At the SevenNet-0 (machine-learned potential) level, trigonal Ru2HfN3 [P-3m1] (remark: doubtful: it relaxed to a cell whose proportions differ from the given one's by over 8%; without LO-TO splitting) shows a top zone-centre optical mode of 703 cm⁻¹.
At the DFT-PBEsol level, InGa3Al2N6 [Cm] shows a shortest Ga–neighbor distance in the first coordination shell of 1.916 Å and a largest Ga–ligand distance in the first coordination shell of 1.982 Å.
According to DFT-PBEsol, orthorhombic Al2GaAs3 [Imm2] (remark: doubtful) has an average electron effective mass of 0.32 m_e.
According to DFT-r2SCAN, triclinic V2BiNaO6 [P1] has a largest single-site spin moment (m_max) of 0.920 Bohr magnetons.
According to EAM (force field), hexagonal Al5W [P6322] has an atomic volume of 16.9 Å³ per atom.
According to DFT-PBEsol, cubic Laves phase LuAl2 [Fd-3m] has a lowest ω_opt(Γ) (< 0 if imaginary) of 110.8 cm⁻¹.
At the DFT-PBEsol level, Cd3Hg3S4Se2 [Cm] (-0.8% uniaxial strain along [100]) shows a length of lattice vector a of 21.71 Å, a b lattice parameter of 4.222 Å, a unit cell dimension c of 6.858 Å, a ρ of 6.475 g/cm^3, a mean nearest-neighbour distance of 2.550 Å and a shortest Se–neighbor distance in the first coordination shell of 2.616 Å.
At the DFT-PBE level, antifluorite lithium telluride [Fm-3m] (under an applied pressure of 1 GPa) shows an atomic volume of 22.9 Å³ per atom. As measured, Li2Te (Fm-3m) at ambient pressure has a volume of 22.93 Å³/atom (diffraction).
According to rev-vdW-DF2, TaMoSe3Te [P3m1] (-1.5% uniaxial strain along [1-100]) has an atomic volume of 22.3 Å³ per atom.
At the rVV10 level, trigonal ordered In0.25Ga0.75Te [P3m1] shows a length of lattice vector a of 4.238 Å, a ρ of 5.263 g/cm^3, a mean nearest-neighbour distance of 2.673 Å and a largest In–ligand distance in the first coordination shell of 2.863 Å.
At the DFT (LDA) level, trigonal PbSiP2 [P3m1] (remark: without LO-TO splitting) shows a top zone-centre optical mode of 521 cm⁻¹.
At the HSEsol level, a sheet of TiS2 (on the lattice of TiSe2) shows a conduction band minimum below the vacuum level of 5.46 eV.
At the DFT-PBEsol level, orthorhombic ordered Zr0.25Hf0.75O2 [Immm] (in the ZrTi3O8 lattice) shows a hole effective mass (harmonic mean over directions) of 1.850 m_e.
At the DFT-PBEsol level, monoclinic ordered AgGa0.5Al0.5O2 [C2/m] (under an applied pressure of 10 GPa) shows an atomic volume of 10.2 Å³ per atom.
At the DFT-PBEsol level, rhombohedral ordered In0.5Ga0.5P0.5As0.5 [R3m] shows a length of lattice vector a of 4.081 Å, a unit cell dimension c of 20.00 Å, a ρ of 5.017 g/cm^3 and a mean nearest-neighbour distance of 2.427 Å.
At the MACE-MPA-0 (machine-learned potential) level, orthorhombic FeNbO4 (iron(III) niobate) [Cmmm] (remark: not the ground state) shows an atomic volume of 11.5 Å³ per atom. As measured, FeNbO4 (P2/c) has a volume of 10.82 Å³/atom (diffraction).